Computed values

| Compound | Space group | Functional | Result | expt. |
|---|---|---|---|---|
| Ti3Ir intermetallic | Fm-3m | DFT-HSE06 | theoretical band gap Eg 0.00 eV | Ti3Ir (Pm-3n): band gap 0 eV (a metal, no gap) |
| Hf2TiNbGe2 | P-4m2 | DFT-PBEsol | theoretical band gap Eg 0.00 eV | - |
| BaAg2 | P6/mmm | DFT-PBEsol | C13 25.89 GPa; C33 38.74 GPa; C44 18.83 GPa; Poisson's ratio (Voigt–Reuss–Hill average) 0.315; polycrystalline P-wave velocity 2.962 km s⁻¹; shear sound speed (polycrystalline) 1.538 km s⁻¹ | - |
| La3Sb2S | P-3m1 | MACE-MPA-0 (machine-learned potential) | lowest Γ-point phonon frequency excluding acoustic modes (imaginary reported as negative) 65.73 cm-1 | - |